DFT results

orthorhombic CsBiZnTe$_3$ in Cmcm / r²SCAN+rVV10 / volume 36.3 Å³/atom
Sr8PdN4 in R-3m / r²SCAN+rVV10 / volume 27.6 Å³/atom
tetragonal BaSr$_2$Ti$_2$O$_7$ in I4/mmm / r2SCAN / volume 13.3 Å³/atom
orthorhombic In$_2$AlN$_3$ in Cmc2$_1$ / r²SCANh / volume 13.5 Å³/atom
rhombohedral Bi$_2$SnTe$_4$ in R$\bar{3}$m / r²SCAN+rVV10 / volume 34.0 Å³/atom
GaV2O6 in Cm / r²SCAN+U / volume 10.7 Å³/atom
PrPd4Ag in F-43m / r2SCAN / volume 18.1 Å³/atom
tetragonal CrTaO$_4$ in I4$_1$md / r2SCAN / volume 10.9 Å³/atom
cubic HgTe in F$\bar{4}$3m / r²SCAN+rVV10 / volume 34.7 Å³/atom; vs experimental value: volume = 33.85 Å³/atom (diffraction)
mu-Ta$_6$Fe$_7$ / r2SCAN / volume 14.3 Å³/atom
orthorhombic Ra$_2$Ge in Pnma / HSE06 / volume 43.3 Å³/atom
Ba3SrZn2W2O12 in R3m / r2SCAN / volume 13.2 Å³/atom
monoclinic Na$_2$Zn$_2$Se$_3$ in C2/c / HSE06 / volume 23.7 Å³/atom
cubic ThO in Fm$\bar{3}$m / r2SCAN / volume 16.4 Å³/atom
hexagonal SrZnGa in P6$_3$/mmc / r2SCAN / volume 25.2 Å³/atom
Ge2SeS in P-1 / r²SCAN+rVV10 / volume 22.4 Å³/atom